* Cs4HgP2 (R-3m): GAM (remark: without LO-TO splitting) highest zone-center phonon frequency 298 cm⁻¹
* Sn3Si2Ge (Imm2), -1.5% biaxial strain in the (001) plane: hybrid DFT (HSE06) (remark: without LO-TO splitting) highest zone-center phonon frequency 400 cm⁻¹
* NiTe (R-3m): rVV10 (remark: without LO-TO splitting) highest zone-center phonon frequency 229 cm⁻¹
* Zr2CoNi (P21/m), +1% biaxial strain in the (001) plane, other dimensions held: DFT (r2SCAN) (remark: without LO-TO splitting) highest zone-center phonon frequency 209 cm⁻¹
* ScVO4 (P2/c): DFT (r2SCAN) (remark: without LO-TO splitting) highest zone-center phonon frequency 864 cm⁻¹ [lab value: ScVO4 (I41/a): highest zone-centre phonon 826.1 cm⁻¹ (powder, Raman)]
* Ti2NbAl5 (Pmm2): hybrid DFT (HSE06) (remark: without LO-TO splitting) highest zone-center phonon frequency 363 cm⁻¹
* Li2CdSnSe2Te2 (C2), on the lattice of Li2CdGeSe2Te2: DFT (PBEsol) (remark: without LO-TO splitting) highest zone-center phonon frequency 416 cm⁻¹
* FeGa2Te4 (P-42m): DFT (r2SCAN) (remark: not the ground state; without LO-TO splitting) highest zone-center phonon frequency 227 cm⁻¹
* YCo3B2 (P6/mmm), at 5 GPa: PET-OMat-S (machine-learned potential) (remark: without LO-TO splitting) highest zone-center phonon frequency 627 cm⁻¹
* PtNi5 (P-6m2), -1.5% biaxial strain in the (0001) plane: hybrid DFT (HSE06) (remark: doubtful: the run may have ended in a false, metastable or unconverged electronic or spin state; without LO-TO splitting) highest zone-center phonon frequency 370 cm⁻¹
* B2Al2N3As (Cmm2): hybrid DFT (HSE06) (remark: without LO-TO splitting) highest zone-center phonon frequency 932 cm⁻¹
* Cs2Cu2Cl2IBr (Amm2), +4.5% uniaxial strain along [001], other dimensions held: DFT (PBEsol) (remark: without LO-TO splitting) highest zone-center phonon frequency 244 cm⁻¹